First-principles data

crystal; symmetry; case; functional; remark; result; lab value
trigonal AlInPAs; P3m1, No. 156; -; PBE; -; "lattice constant a 4.108 Å; c-axis length 6.793 Å"; -
LiNbO3-type lithium tantalate; -; -; PET-OMat-S (machine-learned potential); -; mean atomic volume 10.8 Å³ per atom; volume = 10.57 Å³/atom (293 K, diffraction)
orthorhombic WTiSi4 (010); Amm2, No. 38; 8.4 Å film; PBEsol; -; calculated E_g 0.00 eV; -
monoclinic SnZrS2Se2; P2/m, No. 10; ultrathin sheet, 1 layer; LDA; -; work function φ 6.31 eV; -
rhombohedral scandium aluminate; R3c, No. 161; Sn incorporated on the Al sublattice (SnAl), 1 in 8; r²SCAN0; -; "calculated widest band gap in the vicinity of the Fermi level 4.162 eV; calculated occupied-unoccupied gap 2.384 eV; total magnetic moment per cell 1 Bohr magnetons; maximum atom-resolved spin moment 0.307 Bohr magnetons"; -
rhombohedral PdCo3GeSi3; R3, No. 146; Al incorporated on the Co sublattice (AlCo), 8.33% Al; PBEsol; -; "lattice constant a 6.436 Å; c-axis length 8.058 Å; avg. dopant–NN distance (13 neighbors) 2.649 Å; ΔV/V (per-atom volumes) 2.287 %"; -
monoclinic TaAlSr4O8; C2/m, No. 12; N incorporated on the O sublattice (NO) (next to 1 Ta), 6.25% N; PBE; doubtful; maximum atom-resolved spin moment 0.546 Bohr magnetons; -
Ag4Li3Zn; Im-3m; -; PET-OMat-S (machine-learned potential); -; E_f -0.22 eV per atom; -
rutile vanadium dioxide (100); P42/mnm, No. 136; 6.8 Å film; PBEsol; -; E_surf 0.78 J m⁻²; -
tetragonal TaHfB2 (110); P4/mmm, No. 123; 7.0 Å film; PBEsol; -; work function φ 5.04 eV; -
Ti4TeS3; P-6m2; -; r²SCAN; -; "lattice constant a 3.369 Å; c-axis length 13.30 Å"; -
CoAuPb4; I422; (100) surface, 10.3 Å film; PBEsol; doubtful: it includes the strain energy of another functional's geometry; E_surf 0.50 J m⁻²; -
tetragonal InYN2; P4/mmm, No. 123; Ti incorporated on the In sublattice (TiIn), 1 in 8; PBE; doubtful; density of states N(E) averaged over approximately E_F ± 0.4 eV 0.082 states/eV per atom; -
trigonal AlInN2; P3m1, No. 156; neutral Al vacancy (VAl) (site 1 of 3), 36-atom cell; PBE; doubtful: the moment doesn't fit the electron count, so bands are partly filled on this k-mesh; "total magnetic moment per cell 2.494 Bohr magnetons; maximum atom-resolved spin moment 0.389 Bohr magnetons"; -
Ta2NbC3; Immm; (001) surface, 9.4 Å film; PBE; -; work function φ 4.10 eV; -
trigonal NbZr2N3; P-3m1, No. 164; -; PBEsol; -; E_f -1.72 eV per atom; -
Ga6Te3SeS2; -; neutral Te-on-S antisite in a sheet, 36-atom cell; PBEsol; -; "z_max − z_min of the atomic positions 5.201 Å; average outward movement of the atoms coordinating the defect site 0.102 Å; maximum displacement of a host atom from its unrelaxed position 0.126 Å"; -
cubic Sn14GeC; F-43m, No. 216; -; PBE; -; E_f 0.22 eV per atom; -
monoclinic Sb2BiBrI2 (100); P21, No. 4; 8.7 Å film; PBE; -; conduction band minimum below the vacuum level 4.18 eV; -
orthorhombic PbGeSe2; Pmc21, No. 26; -; HSE06@PBE; -; calculated E_g 1.14 eV; -
As4Se5S; -; ultrathin sheet; PET-OMat-S+D3(BJ) (machine-learned potential); -; mixing energy relative to isostructural As2S3 and As2Se3 sheets 3.674 meV per atom; -
InGa4P5; Cm; (010) surface, 3.9 Å film; optB88-vdW; -; calculated direct gap E_g,dir 2.073 eV; -
SnSi2; C2/m; (100) surface, 18.5 Å film, hydrogen-capped; HSE06; -; calculated E_g 1.11 eV; -
monoclinic Cu5Ni2 (001); C2/m, No. 12; 14.9 Å film; LDA; -; density of states N(E) averaged over approximately E_F ± 0.2 eV 0.633 states/eV per atom; -
strontianite (SrCO3); Pnma; (001) surface, 16.8 Å film; PBEsol; -; ionization energy 4.49 eV; -
SnGe3I8; R-3m; -; LDA; -; mean atomic volume 35.1 Å³ per atom; -
trigonal SnGe3 (11-20); P3m1, No. 156; 6.2 Å film, hydrogen-capped; LDA; -; conduction band minimum below the vacuum level 3.22 eV; -
spinel Rh2MgO4; -; -; r²SCAN; doubtful: it includes the strain energy of another functional's geometry; E_f -1.42 eV per atom; -
monoclinic silicon carbide; C2/m, No. 12; -; r²SCAN; -; E_f 0.22 eV per atom; SiC (cubic, beta, F-43m): formation enthalpy = -65.3 kJ/mol (298.15 K)
cubic SrTiO3; Pm-3m; -; rSCAN; -; "calculated widest band gap in the vicinity of the Fermi level 2.238 eV; calculated occupied-unoccupied gap 2.238 eV"; band gap = 3.2 eV (bulk)
AlB2-type ZrB2; P6/mmm; -; PBE; -; density of states N(E) averaged over approximately E_F ± 0.4 eV 0.096 states/eV per atom; -
monoclinic GaInSe2; Cm, No. 8; ultrathin sheet, 2 layers; LDA; doubtful; ionization energy 5.75 eV; -